When ordered BaZn<sub>0.5</sub>Cd<sub>0.5</sub> [#225] is calculated with DFT-PBEsol, the average volume per atom is 34.1 A^3/atom.

We ran PBEsol+SOC on ZrMn2As2 [I4/mmm] and found that its net magnetic moment μ is 1.00 μB/atom.

When ordered GaMo<sub>0.5</sub>W<sub>0.5</sub>O<sub>4</sub>F [#115] (+0.8% uniaxial strain parallel to [100]) is calculated with DFT-PBEsol, the average volume per atom is 13.2 A^3/atom.

We ran DFT-HSE06 on ordered In<sub>0.6</sub>Ga<sub>0.4</sub>As [#160] (fixed In<sub>3</sub>Ga<sub>2</sub>P<sub>5</sub> cell) and found that its calculated smallest direct gap is 0.906 eV.

When magnesium copper fluoride (MgCuF<sub>4</sub>) [#14] is calculated with DFT-HSE06 (remark: doubtful: two programs disagree under PBEsol), the average nearest-neighbor distance is 1.931 Å.

We ran rVV10 on Sc2CrMn2Fe [C2/m] (remark: doubtful) and found that its net magnetic moment μ is 0.45 μB/atom.

We ran DFT-PBEsol on MgLaSn [I4/mmm] and found that its bulk elastic modulus is 55 GPa.

We ran DFT-PBEsol on B<sub>2</sub>NP [#122] (-2% uniaxial strain parallel to [100]) (remark: without LO-TO splitting) and found that its highest-frequency Γ mode without LO–TO splitting is 941 cm⁻¹.

We ran HISS on intermetallic Nb<sub>3</sub>Co<sub>2</sub>Cu [#164] (-2% uniaxial strain parallel to [11-20]) and found that its calculated electronic band gap is 0.00 eV.

We ran MACE-MPA-0 (machine-learned potential) on iron aluminum silicide (Fe<sub>2</sub>AlSi) [#123] ((100) biaxial strain, ε<sub>∥</sub> = -3.6%, ε<sub>⊥</sub> = 0) (remark: without LO-TO splitting) and found that its highest-frequency Γ mode without LO–TO splitting is 457 cm⁻¹.

We ran PBEsol+SOC on intermetallic MgZr<sub>3</sub> [#221] and found that its calculated electronic band gap is 0.00 eV.

We ran DFT-r2SCAN on Al<sub>2</sub>NP [#26] and found that its harmonic average of the effective mass of holes over crystal directions is 0.448 m0.

Experimentally, CdTe (P63mc) has a band gap of 1.47 eV (film, UV-Vis absorption). We ran DFT-HSE06 on hexagonal CdTe ((11-20) biaxial strain, ε = +2%) and found that its calculated electronic band gap is 1.33 eV.

We ran DFT-PBEsol on BSiPN<sub>4</sub> [#146] and found that its Θ<sub>D</sub> (elastic) is 858.9 K.

When ordered SrCdSi<sub>0.25</sub>Ge<sub>0.75</sub> [#107] is calculated with DFT (LDA), the N(E) within ~0.4 eV of E<sub>F</sub> is 0.275 states/eV per atom.

When unstrained CoSi (B20 cubic, P213) is measured, the highest zone-centre phonon is 423.4 cm⁻¹ (single crystal, 40 K, inelastic neutron scattering). We ran DFT-r2SCAN on CoSi [Immm] (+1.12% shear strain between [010] and [001]) (remark: without LO-TO splitting) and found that its highest-frequency Γ mode without LO–TO splitting is 533 cm⁻¹.

We ran DFT-PBEsol on Si2Al [P4/mmm] (on the lattice of Ga2Al) (remark: doubtful) and found that its avg. Fermi velocity v<sub>F</sub> is 10.90 10⁵ m/s.

When ordered Zn<sub>1.5</sub>Cd<sub>0.5</sub>OS [#5] ((001) biaxial strain, ε = +1%) is calculated with HSE03, the average volume per atom is 16.7 A^3/atom.

We ran MACE-MPA-0 (machine-learned potential) on Ga2Sb2TeS3Se2 [P1] and found that its arithmetic mean of the Voigt and Reuss shear moduli is 8.14 GPa, its polycrystalline Young's modulus (Hill) is 20.15 GPa, its Poisson's ratio ν<sub>H</sub> in the Hill approximation is 0.237, its aggregate compressional wave velocity V<sub>P</sub> is 2.417 km/s, its polycrystalline transverse sound velocity is 1.419 km/s and its Θ<sub>D</sub> (elastic) is 148.4 K.

We ran PET-OMat-S (machine-learned potential) on zirconium carbide (ZrC<sub>2</sub>) [#191] and found that its ΔE<sub>f</sub> is 0.70 eV/atom.

We ran DFT-PBEsol on Sr<sub>2</sub>PBr [#141] and found that its average volume per atom is 30.3 A^3/atom.

We ran rVV10 on magnesium vanadium iodide (MgVI<sub>4</sub>) [#166] and found that its ΔE<sub>f</sub> is -1.10 eV/atom.

When HfSi<sub>2</sub>S<sub>6</sub> [#162] is calculated with rev-vdW-DF2, the average volume per atom is 20.0 A^3/atom.

When ordered Hf<sub>0.75</sub>Zr<sub>0.25</sub> [#187] is calculated with DFT-PBEsol, the ΔE<sub>f</sub> is 0.00 eV/atom.

We ran PET-MAD-S 1.6 (machine-learned potential) on ordered YSc<sub>0.5</sub>In<sub>0.5</sub>N<sub>2</sub> [#123] ((001) biaxial strain, ε = -1.5%) (remark: without LO-TO splitting) and found that its highest-frequency Γ mode without LO–TO splitting is 493 cm⁻¹.

We ran PBEsol+D3(BJ) on barium gallium bismuth oxide (Ba<sub>2</sub>GaBiO<sub>6</sub>) [#225] and found that its calculated electronic band gap is 0.00 eV.

When gold mercury aluminum sulfide (AuHg<sub>2</sub>AlS<sub>4</sub>) [#121] (fixed AgHg<sub>2</sub>AlS<sub>4</sub> cell) is calculated with DFT-HSE06, the average nearest-neighbor distance is 2.384 Å and the average distance from the Au site to its 4 nearest neighbors is 2.560 Å.

We ran DFT (LDA) on intermetallic Mg<sub>2</sub>AuIn [#225] and found that its N(E) within ~0.2 eV of E<sub>F</sub> is 0.313 states/eV per atom, its elastic stiffness constant C<sub>11</sub> is 73.03 GPa, its elastic stiffness constant C<sub>12</sub> is 73.67 GPa and its elastic stiffness constant C<sub>44</sub> is 36.80 GPa.

When MnFeInGa [Pmmm] (-3% biaxial strain in the (010) plane) is calculated with optB88-vdW, the N(E) within ~0.2 eV of E<sub>F</sub> is 0.667 states/eV per atom, the avg. Fermi velocity v<sub>F</sub> is 3.736 10⁵ m/s, the spin polarization P close to the Fermi level is -45.05 %, the largest atomic spin magnetic moment is 2.747 Bohr magnetons, the energy relative to the unstrained structure is 20.99 meV atom⁻¹ and the average in-plane stress (tensile positive) is -7.975 GPa.

We ran PBEsol+DMFT on D019 InNi<sub>3</sub> ((11-20) biaxial strain, ε = +1.5%) and found that its maximum dynamically screened moment of a d shell in the paramagnetic state is 0.197 Bohr magnetons, its largest unscreened (instantaneous) d-shell local moment is 1.006 Bohr magnetons and its quasiparticle mass enhancement factor m*/m<sub>b</sub> is 1.903.

We ran DFT-r2SCAN on ordered Al<sub>1.5</sub>Ga<sub>0.5</sub>SbBi [#42] (-1% uniaxial strain parallel to [010]) and found that its average volume per atom is 30.5 A^3/atom.

We ran DFT-PBEsol on AuPO4 [I-4] and found that its bulk elastic modulus is 61 GPa.